Computed values

scheelite SrWO4 in I41/a / r²SCAN / κL along a at room temperature (BTE, r2SCAN): 3.17 W/(m·K) / lattice contribution to the thermal conductivity along b at room temperature (Boltzmann transport, r2SCAN meta-GGA): 3.17 W/(m·K) / lattice thermal conductivity along [001] at room temperature obtained by solving the BTE with r2SCAN force constants: 3.02 W/(m·K) / phonon mean free path at 50% cumulative lattice thermal conductivity at room temperature (BTE, r2SCAN): 19.4 nm / isotope-pure κph at room temperature, averaged over directions (BTE, r2SCAN): 3.14 W/(m·K) / four-phonon scattering rate of heat-carrying phonons normalized to their total rate at room temperature (Boltzmann equation, r2SCAN functional): 5.9 %; vs expt.: thermal conductivity = 3.133 W/(m K) (in the basal plane, 303.15 K, laser flash diffusivity with DSC specific heat), thermal conductivity = 2.948 W/(m K) (along c, 303.15 K, laser flash diffusivity with DSC specific heat)
ZnPd2 in Pnma, (012) surface / r²SCAN / work function φ: 4.65 eV
Dy3CS2 in C2/m / r²SCAN / E_f: -1.85 eV/atom
Ti6C3O2 in C2/m, (10-1) surface / r²SCAN / E_surf: 1.80 J/m^2